HSE06 run on trigonal EuMg₂Sb₂ (space group P-3m1) finished: volume = 30 Å³ per atom [experimental value: volume 29.49 Å³/atom (diffraction)]
r²SCAN run on cubic cobalt disulfide (space group Pa-3) finished: volume = 14 Å³ per atom [experimental value: volume 14.16 Å³/atom (295 K, diffraction)]
PBE+D3 run on rhombohedral potassium iodate finished: volume = 18 Å³ per atom [experimental value: KIO3 (P1): volume 17.78 Å³/atom (diffraction)]
BLYP run on monoclinic CeWO₄Cl (space group Pc) finished: volume = 17 Å³ per atom [experimental value: volume 15.78 Å³/atom (298 K, diffraction)]
revPBE+D3 run on cubic LiCu₃TiS₄ (space group P-43m) finished: volume = 17 Å³ per atom
r²SCAN0 run on skutterudite LaOs₄Sb₁₂ finished: volume = 24 Å³ per atom
PBE run on orthorhombic Cs₂CdSn₃Se₈ (space group P2₁2₁2₁) finished: volume = 38 Å³ per atom [experimental value: volume 33.44 Å³/atom (293 K, diffraction)]
BEEF-vdW run on C14 TaFe₂ finished: volume = 13 Å³ per atom
BLYP run on B20 RuGe (space group P2₁3) finished: volume = 16 Å³ per atom
vdW-DF3-opt2 run on half-Heusler HoNiSb finished: volume = 21 Å³ per atom [experimental value: volume 20.46 Å³/atom (diffraction)]
revPBE run on monoclinic Pb₃BiV₃O₁₂ (space group Cc) finished: volume = 18 Å³ per atom
r²SCAN run on D024 ZrPd3 (space group P63/mmc) finished: volume = 16 Å³ per atom [experimental value: volume 15.74 Å³/atom (diffraction)]
revPBE run on trigonal SrCd₂Sb₂ (space group P-3m1) finished: volume = 32 Å³ per atom [experimental value: volume 30.04 Å³/atom (diffraction)]
optB86b-vdW run on cubic calcium titanium oxide finished: volume = 11 Å³ per atom [experimental value: CaTiO3 (Pnma): volume 11.18 Å³/atom (diffraction)]
HSE06+D3 run on MgAl2O4 spinel (space group Fd-3m) finished: volume = 9 Å³ per atom [experimental value: volume 9.45 Å³/atom (diffraction)]
vdW-DF3-opt2 run on monoclinic NaBa₂Cu₃S₅ (space group C2/m) finished: volume = 21 Å³ per atom [experimental value: volume 21.35 Å³/atom (293 K, diffraction)]
r²SCAN+D4 run on orthorhombic CsCeCdSe₃ (space group Cmcm) finished: volume = 33 Å³ per atom [experimental value: volume 32.91 Å³/atom (153 K, diffraction)]
LDA run on C15 YIr2 (space group Fd-3m) finished: volume = 17 Å³ per atom [experimental value: volume 17.58 Å³/atom (diffraction)]
r²SCAN0 run on rhombohedral caesium germanium bromide (space group R3m) finished: volume = 37 Å³ per atom
SCAN run on orthorhombic ErBiW₂O₉ (space group Pnma) finished: volume = 13 Å³ per atom [experimental value: volume 13.79 Å³/atom (293 K, diffraction)]
r²SCAN, at 300 K with vibrations run on orthorhombic Be₄Si₂O₇(OH)₂ (space group Cmc2₁) finished: volume = 9 Å³ per atom [experimental value: volume 8.94 Å³/atom (diffraction)]
AM05 run on cubic Au₂HfAl (space group Fm-3m) finished: volume = 17 Å³ per atom
LAK run on tetragonal manganese distannide (space group I4/mcm) finished: volume = 24 Å³ per atom [experimental value: volume 19.94 Å³/atom (157 K, diffraction)]
optB88-vdW run on W18O49 (space group P2/m) finished: volume = 13 Å³ per atom [experimental value: volume 13.13 Å³/atom (diffraction)]
r²SCAN+D3 run on vacancy-ordered double perovskite cesium hexabromotellurate finished: volume = 36 Å³ per atom [experimental value: volume 35.71 Å³/atom (diffraction)]
LAK run on orthorhombic chromium arsenide (space group Pnma) finished: volume = 17 Å³ per atom [experimental value: volume 15.57 Å³/atom (diffraction)]
LAK run on hexagonal Nd₃Ni₁₃B₂ (space group P6/mmm) finished: volume = 14 Å³ per atom [experimental value: volume 13.14 Å³/atom (diffraction)]
revPBE run on cubic Cd₄As₂Br₃ (space group Pa-3) finished: volume = 32 Å³ per atom [experimental value: volume 27.95 Å³/atom (150 K, diffraction)]
vdW-DF3-opt2 run on tetragonal Tl₂TeBr₆ (space group P4/mnc) finished: volume = 32 Å³ per atom [experimental value: volume 33.10 Å³/atom (diffraction)]
HSE06 run on C15 NbCo₂ (space group Fd-3m) finished: volume = 14 Å³ per atom [experimental value: volume 12.95 Å³/atom (diffraction)]
vdW-DF2 run on monoclinic AuTeI (space group P2₁/c) finished: volume = 38 Å³ per atom [experimental value: volume 32.36 Å³/atom (diffraction)]
vdW-DF2 run on CaAlSiN3 (space group Cc) finished: volume = 12 Å³ per atom